DFT results

| crystal | space group | system | method | remark | calculated VBM–CBM gap [eV] | experimental value |
|---|---|---|---|---|---|---|
| NbNiPd | I4mm | - | HSE06 | - | 0.00 | - |
| L10 IrMn | P4/mmm | +3.6% shear strain between [110] and [001] | HSE06 | - | 0.00 | - |
| Y₂In₂S | R-3m | biaxial ε∥ = +1%, (0001) plane | HSE12s+SOC | - | 0.00 | - |
| ε1-Cu₃Ge | - | biaxial ε∥ = +1%, (010) plane | r²SCAN | - | 0.00 | - |
| NaAl₂BiO₆ | R3 | - | LDA | - | 0.59 | - |
| InBAl₃Sb₅ | Imm2 | - | r2SCANh | - | 0.63 | - |
| Ta₈Co₃Si | P422 | - | LDA | - | 0.00 | - |
| ordered ZnSn₀.₅Si₀.₅SbP | P1 | - | evGW0@r2SCAN | - | 1.27 | - |
| Na2Li2TiO4 | C2/m | - | RS-DDH+SOC | - | 5.29 | - |
| BiSCl | P6₃mc | - | HSE06@PBE | - | 2.26 | BiSCl (Pnma): band gap = 1.9 eV (powder) |
| Nb₂Mn₃Sn | R-3m | fixed Nb₂Mn₃Ge cell | PBEsol | - | 0.00 | - |
| C40 CrSi2 | P6222 | at 5 GPa | LC-ωPBE | - | 5.88 | CrSi2 (C40 hexagonal, P6222) at ambient pressure: band gap = 0.35 eV (indirect) |
| CaAu₄ZnIn | I-4m2 | - | LDA | - | 0.00 | - |
| A15 W₃Si | - | - | MS-PBEl | - | 0.00 | band gap = 0 eV (A15, a metal, no gap) |
| Rb₂Zn₂OS₂ | C2/m | - | HSE06 | - | 3.50 | - |
| AuCuGa2O4 | P-6m2 | at 4 GPa | r2SCANh | - | 1.47 | - |
| half-Heusler ScAuSn | F-43m | uniaxial strain ε = -2% along [001] | TASK | - | 0.25 | - |
| InGa2AlO6 | R-3 | +1.5% biaxial strain in the (0001) plane | HSE06 | - | 4.10 | - |
| W₃Se₂Te₄ | P-6m2 | uniaxial strain ε = -1.6% along [0001] | HISS | - | 0.56 | - |
| Sc₂O | P6₃mc | fixed Sc₂N cell | HSE06 | - | 0.00 | - |
| Sr₂NiSi₃ | Pmm2 | - | HSE06 | - | 0.00 | - |
| AgCd₂InS₄ | I-42m | at 1.5 gigapascals | r²SCAN | - | 1.15 | - |
| Sc₂ZrAgCu₂Al₃ | Amm2 | - | HSE06 | - | 0.00 | - |
| V2Mn3 | I4/mmm | on the lattice of V2Ru3 | AM05 | doubtful | 0.00 | - |